Calculations on Al6Sb2PAs3 [Cm] with MACE-MPA-0 (machine-learned potential) yield an energy of formation of -0.38 eV/atom.

With PBEsol, we obtain for a (11-20) film of CdSnSb2 (roughly 7 angstroms thick, using the ordered phase's crystallographic axes, outermost antimony atoms replaced by arsenic) a calculated band gap of 0.00 eV.

Calculations on a Ge atom occupying a Ga lattice site in Ti2Ga [P63/mmc] (1 in every 12 substituted) with PBEsol yield a density of states within about 0.4 eV of the Fermi level of 1.032 states/eV per atom.

With SevenNet-0+D3(BJ) (machine-learned potential), we obtain for an O atom occupying an As lattice site (8-fold site) in RbZn4As3 [P4/mmm] (1 in every 12 substituted) (remark: doubtful: it relaxed to a cell whose proportions differ from the given one's by over 8%) a substitution energy of -1.13 eV.

Calculations on Cd5HgS3Te2Se [Pm] with PET-OMAD-S+D3(BJ) (machine-learned potential) yield a transverse speed of sound in a polycrystal of 1.534 km/s and an elastic Debye temperature of 171.2 K.

With PBEsol, we obtain for a Ni atom occupying a Pd lattice site in B2 LiPd (1 in every 16 substituted) a lattice constant a of 2.931 Å, a mean distance from the doped site to its 8 nearest neighbours of 2.531 Å and a change in volume per atom of -0.866 %.

With SevenNet-l3i5 (machine-learned potential), we obtain for a (010) slab of Zn2CdHg3Te6 [Cm] (slab thickness = 13.4 Å) a surface energy of 0.09 J/m2.

Experiment gives AlF3 (R-3c) a volume of 10.90 Å³/atom (diffraction). Calculations on α-AlF3 [R-3c] with PET-MAD-S 1.6 (machine-learned potential) yield a volume of 10.7 Å³/atom.